Within HSE06, IrCu (Pm-3m) is found to have a net moment of 0.57 μB per atom.
BaLaMn2S5 (P4/mmm) was studied in LDA, where its net moment equals 0.71 μB per atom.
Within MGGAC, PdCo$_{2}$CrN (P4/mmm) is found to have a net moment of 1.33 μB per atom.
Within HSE06, MnAs2O6 (P-31m) (spins parallel) is found to have a net moment of 0.56 μB per atom.
TiAg3 (I4/mmm) was studied in HSE06, where its net moment equals 0.34 μB per atom.
Al$_{2}$FeLa$_{3}$O$_{9}$ (Cmmm) (uniaxial strain ε = -0.8% along [010]) was studied in AM05, where its net moment equals 0.28 μB per atom.
paramelaconite (Cu$_{4}$O$_{3}$) ((110) plane strained biaxially by -0.8%) was studied in r2SCAN, where its net moment equals 0.28 μB per atom.
cubic perovskite BaRuO3 (Pm-3m) was studied in PBEsol+SOC, where its net moment equals 0.31 μB per atom. As measured, it has a saturation moment per atom of 0.16 μB (3C cubic perovskite).
Within PBEsol+U, Mg2GdAg (I4/mmm) is found to have a net moment of 0.00 μB per atom.
ScVO3 (Pnma) (+1% uniaxial strain along [010]) was studied in HSE06, where its net moment equals 0.40 μB per atom.
L12-ordered Pt$_{3}$Co ((110) in-plane biaxial strain of +2%, no out-of-plane cell relaxation) was studied in PBEsol, where its net moment equals 0.77 μB per atom. As measured, unstrained Co0.25Pt0.75 (Pm-3m) has a saturation moment per atom of 0.61 μB.
Within PBEsol, Fe3Pd5 (P4/mmm) (-2.4% uniaxial strain along [100], other dimensions held) is found to have a net moment of 1.31 μB per atom.
PtNiO$_{3}$ (R$\bar{3}$) was studied in MS-PBEl, where its net moment equals 0.00 μB per atom.
NiCa$_{2}$O$_{3}$F (P4/nmm) (using the Sr$_{2}$NiO$_{3}$F cell parameters) was studied in PBEsol, where its net moment equals 0.14 μB per atom.
Within WC, RhFe$_{2}$Cr (I4/mmm) (remark: doubtful) is found to have a net moment of 0.54 μB per atom.
MoK$_{2}$OCl$_{5}$ (I4mm) (uniaxial strain ε = -2% along [100]) was studied in PBEsol, where its net moment equals 0.11 μB per atom.